DFT results

Formula; Space group; Case; Functional; Remark; Result; expt.
AuCl3; P2_1/c; -0.5% uniaxial strain along [100]; r2SCAN+D3(BJ); -; "E_strain 0.050 meV/atom; uniaxial stress (+ tensile, − compressive) -0.031 GPa"; -
Bi; Pnma; at 2 GPa; optPBE-vdW; doubtful; density of states within about 0.2 eV of the Fermi energy 0.459 states/eV per atom; -
ε-FeSi; P2_13; -; PBEsol; -; "polycrystalline shear modulus in the Voigt-Reuss-Hill approximation 149.4 GPa; modulus of elasticity (Hill average) 371.2 GPa; c11 417.6 GPa; c12 151.8 GPa; c44 161.5 GPa; Poisson's ratio from the Hill-averaged bulk and shear moduli 0.243"; shear modulus 116.5 GPa (ultrasonic interferometry with synchrotron X-rays), Young's modulus 310 GPa, C11 346.3 GPa (single crystal, 6.5 K, ultrasonic pulse-echo), C12 105.8 GPa (single crystal, 6.5 K, ultrasonic pulse-echo), C44 125.2 GPa (single crystal, 300 K)
Re3Ge; Pm-3n; -; r2SCAN; -; density of states within about 0.2 eV of the Fermi energy 0.894 states/eV per atom; -
Rb2Ag2SnSe4; C222; -; PET-MAD-S 1.6 (machine-learned potential); -; average volume per atom 31.4 Å³ per atom; -
CoPd5Si3; I-4m2; -; r2SCAN+rVV10; -; calculated band-gap energy 0.00 eV; -
Mg2SnZnSe4; C2/m; -; LDA (VWN); -; calculated band-gap energy 0.00 eV; -
EuFCl; P4/nmm; -; MACE-MPA-0 (machine-learned potential); -; average volume per atom 19.1 Å³ per atom; -